Computed values

Q: What does HSE06 give for monoclinic In2C3N6 (C2/m)?
A: The unit cell dimension a is 13.48 angstrom, the b-axis lattice constant is 3.662 angstrom, the lattice constant c is 5.203 angstrom, the mass density is 4.524 g/cc, the mean nearest-neighbor separation is 1.382 angstrom and the β (conventional cell) is 88.81 °.

Task: estimate the PBEsol result for orthorhombic InAl3N4 (Amm2) (+3% equibiaxial strain in (001), other strain components zero).
Answer: strain-induced change in total energy 24.11 meV/atom and mean in-plane normal stress in the tension-positive convention 10.59 GPa

Q: What does HSE06 give for Ag2ZnSnS4 (I-42m)?
A: The unit cell dimension a is 5.515 angstrom, the lattice constant c is 12.22 angstrom, the mass density is 4.718 g/cc, the mean nearest-neighbor separation is 2.426 angstrom and the average nearest-neighbor distance around Ag (CN = 4) is 2.564 angstrom.
When Ag2ZnSnS4 (I-42m) is measured, a = 5.786, c = 10.829 Å (pirquitasite, stannite type). When Ag2ZnSnS4 (pirquitasite, I-4) is measured, the density is 4.822 g/cm³ (calculated from X-ray cell, X-ray diffraction).

Task: estimate the PBEsol result for zircon-type ScVO4 (I41/amd).
Answer: average volume per atom 11.6 Å³/atom
Experiment gives it a volume of 11.72 Å³/atom (diffraction).

Task: estimate the r2SCAN result for rhombohedral Al2NP (R3m) (pressure: 2.5 GPa) (remark: without LO-TO splitting).
Answer: highest phonon wavenumber at q = 0 (without LO–TO splitting) 675 cm^-1

Q: What does MACE-MPA-0 (machine-learned potential) give for rhombohedral Pt3Se2 (R32)?
A: The average volume per atom is 19.1 Å³/atom.

Task: estimate the mBEEF result for cubic Sr2ScRuO6 (Fm-3m) (with the lattice vectors of Ba2ScRuO6).
Answer: computed band gap 0.69 eV

Q: What does r2SCAN+rVV10 give for NiZrO3 (R-3) (+0.5% biaxial strain in the (10-10) plane)?
A: The maximum local spin moment is 1.686 Bohr magnetons, the strain-induced change in total energy is 0.418 meV/atom and the mean in-plane normal stress in the tension-positive convention is 1.193 GPa.

Task: estimate the HISS+SOC result for SrNiTeO6 (P312).
Answer: computed band gap 4.11 eV

Q: What does PET-MAD-S 1.6 (machine-learned potential) give for rhombohedral CsLi2Sb (R-3m)?
A: The average volume per atom is 32.4 Å³/atom.

Q: What does r2SCAN give for rhombohedral Zr2GaC (R3m)?
A: The average volume per atom is 17.0 Å³/atom.

Q: What does HSE06 give for orthorhombic Ag3Pt5 (Amm2)?
A: The average volume per atom is 15.9 Å³/atom.

Q: What does HSE06 give for monoclinic Ca4MgZnO6 (C2/m)?
A: The electron effective mass is 0.40 mₑ.

Q: What does r2SCAN give for orthorhombic ZrNbB4 (Pmma) (superlattice period 2 + 2)?
A: The formation energy per atom is -0.90 eV per atom.

Q: What does PBEsol give for rhombohedral SrMg2TeO6 (R-3) (pressure: 10 GPa)?
A: The lowest optical phonon frequency at Γ (imaginary shown as negative) is 102.7 cm^-1, the average high-frequency dielectric constant is 3.437, the polarization-averaged long-wavelength refractive index is 1.854 and the birefringence Δn (ne − no) is 0.046.

Q: What does r2SCAN give for tetragonal CsNaZn2P2 (P4mm)?
A: The computed lowest direct bandgap is 0.962 eV.

Q: What does LDA give for monoclinic Ag3CuIn2 (Pm)?
A: The computed band gap is 0.00 eV.

Q: What does PBEsol give for LaPdGa (C2/m)?
A: The bulk resistivity at room temperature is 48.5 μΩ-cm.

Task: estimate the GFN1-xTB (tight binding) result for tetragonal GaAl2PAs2 (I-4m2) (under uniaxial strain of +1% in the [001] direction).
Answer: average volume per atom 22.2 Å³/atom

Task: estimate the LMBJ result for tetragonal SnSi2 (I-4m2) (+2% equibiaxial strain in (001), other strain components zero).
Answer: computed band gap 0.81 eV

Q: What does PBEsol give for tetragonal BaPtAl6 (P4/mmm)?
A: The bulk modulus is 80 GPa.

Q: What does B3PW91 give for BaCaTe2 (R-3m)?
A: The computed lowest direct bandgap is 3.381 eV.

Task: estimate the r2SCAN result for monoclinic La2Y2PSbBi2 (P2/m) (remark: without LO-TO splitting).
Answer: highest phonon wavenumber at q = 0 (without LO–TO splitting) 220 cm^-1

Task: estimate the r2SCAN result for tetragonal TaTi4Al5 (P4/mmm).
Answer: bulk resistivity at room temperature 19.2 μΩ-cm

Q: What does PBEsol give for Ti6In2C (P4/mmm)?
A: The lowest optical phonon frequency at Γ (imaginary shown as negative) is 119.5 cm^-1.

Task: estimate the PBEsol result for hexagonal MgAl5 (P-62m).
Answer: average volume per atom 17.2 Å³/atom

Q: What does HSE06 give for tetragonal PbGeTe4 (I422) (remark: without LO-TO splitting)?
A: The highest phonon wavenumber at q = 0 (without LO–TO splitting) is 185 cm^-1.

Q: What does MACE-MPA-0 (machine-learned potential) give for rhombohedral Ti2PdAl3 (R-3m) (remark: without LO-TO splitting)?
A: The highest phonon wavenumber at q = 0 (without LO–TO splitting) is 450 cm^-1.

Task: estimate the HSE12s result for rhombohedral molybdenum triboride (MoB3) (R-3m) (+0.8% biaxial strain parallel to (0001)).
Answer: average volume per atom 9.1 Å³/atom

Task: estimate the HSE06 result for rhombohedral BaLaNO (R3m) (+1.5% biaxial strain parallel to (10-10)).
Answer: computed band gap 2.04 eV

Task: estimate the vdW-DF2 result for rhombohedral Ge2RuNbO6 (R3).
Answer: total magnetic moment per atom 0.10 μB/atom

Task: estimate the MS1 result for orthorhombic La2PtCu (Amm2).
Answer: average volume per atom 24.8 Å³/atom